MnTe (manganese monotelluride) in I-4m2 | vdW-DF-C09 | largest spin moment on one atom: 4.141 μB [experiment: MnTe (NiAs type, P63/mmc): ordered moment = 5 μB (for Mn)]
HfO<sub>6</sub>Sr<sub>4</sub> in R-3c, H<sub>i</sub>[0], 44-atom simulation cell | DFT-PBEsol | largest spin moment on one atom: 0.037 μB
BaFe<sub>2</sub>O<sub>6</sub>Sr in P4/mmm, V<sub>Ba</sub>[0], 40-atom simulation cell | DFT-HSE06 | largest spin moment on one atom: 3.642 μB
Ba<sub>2</sub>LaO<sub>6</sub>Ru in R-3 | MS0 (remark: not the ground state) | largest spin moment on one atom: 2.083 μB [experiment: Ba2LaO6Ru (P-1): ordered moment = 1.96 μB (powder, for Ru, neutron diffraction)]
MnO<sub>4</sub>Ti in P2<sub>1</sub>/c | rMS-RPBEl | largest spin moment on one atom: 2.675 μB
FeO<sub>6</sub>Sr<sub>2</sub>Ta, (010)-oriented film, thickness ~11 Å, S replacing the outermost O atoms | DFT-r2SCAN | largest spin moment on one atom: 4.015 μB
Ga<sub>2</sub>O<sub>7</sub>V<sub>2</sub> in C2/m, (110) facet, 14.6 Å thick layer | r²SCAN+rVV10 | largest spin moment on one atom: 1.289 μB
BrHIY, V<sub>Br</sub>[0] in a sheet, 36-atom simulation cell | DFT-PBEsol (remark: doubtful: differences from other cells or methods may come from unequal k-meshes, smearings or other settings) | largest spin moment on one atom: 0.058 μB
Mg<sub>2</sub>NiO<sub>3</sub> in P-3m1 | HISS | largest spin moment on one atom: 1.759 μB
ordered GaSe<sub>0.625</sub>S<sub>0.375</sub> in P3m1, Zn<sub>Ga</sub> (site 2 of 8), site fraction 1/24 | Hartree-Fock | largest spin moment on one atom: 0.167 μB
Ba6Ni5O15 in R32 | PBEsol+SOC | largest spin moment on one atom: 1.472 μB | largest orbital moment on one atom, in size: 0.098 μB
TiVO4, (110) film, about 14 Å thick ({112} on the underlying tetragonal axes) | DFT-HSE06 | largest spin moment on one atom: 1.256 μB
Br<sub>2</sub>Cl<sub>4</sub>K<sub>2</sub>Mn in I4/mmm, (101) facet, 5.7 Å thick layer | DFT-HSE06 | largest spin moment on one atom: 3.339 μB
NpO2F2 in R-3m, sheet, 2 layers | mBEEF | largest spin moment on one atom: 1.082 μB
Hf<sub>2</sub>IrO<sub>8</sub>W in Cmmm | BLYP (remark: doubtful) | largest spin moment on one atom: 0.148 μB
In<sub>2</sub>O<sub>6</sub>VZn in P1 | DFT-r2SCAN | largest spin moment on one atom: 0.817 μB